First-principles data

We ran rigid-ion Morse (force field) on O4 Si1 Sn1 (Pc) (biaxial ε_∥ = -2%, (001) plane) (remark: doubtful: it relaxed to a cell whose proportions differ from the given one's by over 8%) and found that its cell volume per atom is 16.2 A^3/atom.

When CaMnSi (calcium manganese silicide) (P4/nmm) (+0.75% [001] uniaxial strain) is calculated with DFT-LDA, the electronic density of states near the Fermi level (within about 0.2 eV) is 0.751 states/eV per atom, the DOS spin polarization near E_F is -4.47 % and the maximum atom-resolved spin moment is 1.885 μB. When unstrained CaMnSi (P4/nmm) is measured, the ordered moment is 3.27 μB (powder, for Mn, neutron diffraction).

When Cd5 S1 Te4 (I4/mmm) (at 1.5 GPa) is calculated with PET-MAD-S 1.6 (machine-learned potential), the cell volume per atom is 26.1 A^3/atom.

When SrSc2TiO6 (strontium scandium titanium oxide) (R3) is calculated with RPBE, the formation energy is -3.27 eV per atom.

We ran MACE-MPA-0 (machine-learned potential) on MgZnO2 (Cm) and found that its cell volume per atom is 12.3 A^3/atom.

We ran PBE+D3(BJ) on TaWSe4 (P-3m1) (+0.8% uniaxial strain along [1-100]) and found that its unit-cell edge length a is 3.372 Å, its lattice parameter c is 25.40 Å, its crystal density is 9.086 g cm⁻³, its average distance from each atom to its closest neighbor is 2.565 Å, its shortest W–neighbor distance in the first coordination shell is 2.549 Å and its distance from tungsten to the furthest atom in its first coordination sphere is 2.556 Å. In experiments on unstrained W0.50Ta0.50Se2 (alloy, CdCl2 type, R-3m), the density is 8.999 g/cm³ (powder, X-ray density).

We ran r2SCAN meta-GGA on Pt3B (platinum boride) (Pnma) (using the Ni3B cell parameters) and found that its calculated energy band gap is 0.00 eV.

We ran PBE+D3(BJ) on HfVS4 (hafnium vanadium sulfide) (P-6m2) (antiferromagnetic order between adjacent (0001) planes) and found that its cell volume per atom is 18.9 A^3/atom.

When TiRuO4 (P-421m) (-0.5% biaxial strain in the (100) plane) is calculated with r2SCAN meta-GGA, the cell volume per atom is 10.4 A^3/atom.

When cinnabar-type HgO (+0.75% [1-100] uniaxial strain) is calculated with HSE06@PBE, the calculated energy band gap is 2.19 eV. In experiments on unstrained HgO (Pnma), the band gap is 2.21 eV (300 K).

We ran r2SCAN meta-GGA on TiO2 (titanium oxide) (P3221) (+0.8% [1-100] uniaxial strain) and found that its unit-cell edge length a is 5.752 Å, its lattice parameter c is 6.261 Å, its crystal density is 2.230 g cm⁻³, its average distance from each atom to its closest neighbor is 1.812 Å, its shortest Ti–neighbor distance in the first coordination shell is 1.811 Å and its distance from titanium to the furthest atom in its first coordination sphere is 1.813 Å. Experiment gives unstrained TiO2 (tetragonal) a density of 4.24 g/cm³ (X-ray).

When LaYPt4Sn4 intermetallic (P4mm) is calculated with GGA-PBE, the DOS at the Fermi level is 0.601 states/eV per atom.

We ran GGA-PBEsol on MgGeN2 (P3m1) (at 6 GPa) and found that its unit-cell edge length a is 3.167 Å, its lattice parameter c is 5.300 Å, its crystal density is 4.507 g cm⁻³, its average distance from each atom to its closest neighbor is 1.857 Å, its distance from nitrogen to the furthest atom in its first coordination sphere is 2.103 Å and its volume strain ε_V is -3.867 %. When MgGeN2 (Pna21) at ambient pressure is measured, the density is 4.41 g/cm³ (X-ray density, X-ray powder diffraction).

We ran GGA-PBEsol on Au3InSb (gold indium antimonide) (P2/m) (+3% [001] uniaxial strain) (remark: doubtful) and found that its distance from indium to the furthest atom in its first coordination sphere is 3.450 Å.

We ran SevenNet-0 (machine-learned potential) on Ru2PtCoAl2 intermetallic (P4mm) and found that its cell volume per atom is 13.5 A^3/atom.

When TiZn2 intermetallic (P63/mmc) is calculated with SevenNet-l3i5 (machine-learned potential), the cell volume per atom is 15.2 A^3/atom. When it is measured, the volume is 15.19 Å³/atom (diffraction).

When Sc2TaNbO8 (P2) is calculated with GGA-PBE (remark: doubtful), the harmonic average of the effective mass of holes over crystal directions is 2.635 m_0.

When Al1 As1 Ga1 N1 (P3m1) (biaxial ε_∥ = +1%, (0001) plane) is calculated with GGA-PBE, the lattice strain Δd/d_0 of the (0001) planes is -0.541 %.

We ran PBE+D3(BJ) on C2 Ge1 Si1 (P-6m2) (at 8 GPa) (remark: doubtful) and found that its lattice parameter c is 6.022 Å.

We ran GGA-PBEsol on As3 B1 In2 (Imm2) and found that its crystal density is 5.723 g cm⁻³, its average distance from each atom to its closest neighbor is 2.275 Å, its unit-cell edge length a is 3.915 Å, its lattice constant b is 11.91 Å, its lattice parameter c is 5.789 Å and its ⟨d_NN⟩ (B site, 4-fold coordination) is 2.159 Å.

When Li3AlH6 (R-3) is calculated with AM05, the harmonic average of the effective mass of holes over crystal directions is 1.005 m_0.

When MgAgInSn intermetallic (F-43m) is calculated with PET-OMAD-S (machine-learned potential), the lowest optical phonon frequency at Γ (imaginary shown as negative) is 60.82 cm^-1.

When Sr2VGe2O8 (P4bm) is calculated with r2SCAN meta-GGA, the total magnetic moment per atom is 0.08 μB per atom.

When N2 Si1 Zn1 (P3m1) (at 6 GPa) is calculated with MACE-MPA-0 (machine-learned potential) (remark: without LO-TO splitting), the maximum zone-center phonon frequency (no LO-TO splitting) is 994 cm^-1.

When Sc3Fe2Ge3 (scandium iron germanide) (Cmcm) is calculated with GGA-PBE, the formation energy is -0.63 eV per atom.

When KNaNiF4 (potassium sodium nickel fluoride) (I4mm) (-2% [110] uniaxial strain) is calculated with GGA-PBEsol, the average strain perpendicular to the loading direction is 0.698 %.

We ran revTPSS on LaScNiO4 (lanthanum scandium nickel oxide) (I4mm) and found that its total magnetic moment per atom is 0.09 μB per atom.

When Hf4AlGeC2 (P-6m2) is calculated with AM05, the electronic density of states near the Fermi level (within about 0.2 eV) is 0.359 states/eV per atom.

When LiCdF3 (lithium cadmium fluoride) (Pm-3m) is calculated with r2SCAN meta-GGA, the m_e* is 0.53 m_0.

When zinc-blende InAs (F-43m) (biaxial ε_∥ = +2.25%, (110) plane) is calculated with GGA-PBE, the E(ε) − E(0) is 8.113 meV per atom and the ⟨σ_∥⟩ (tension positive) is 2.109 GPa.

When B20 OsSi is calculated with PBEsol0, the calculated energy band gap is 1.86 eV. Experiment gives it a band gap of 0.34 eV (direct).

We ran rev-vdW-DF2 on CdSnSe2 (cadmium tin selenide) (P4mm) and found that its crystal density is 5.959 g cm⁻³, its average distance from each atom to its closest neighbor is 2.773 Å, its unit-cell edge length a is 5.251 Å, its lattice parameter c is 3.932 Å and its ⟨d_NN⟩ (Se site, 4-fold coordination) is 2.835 Å.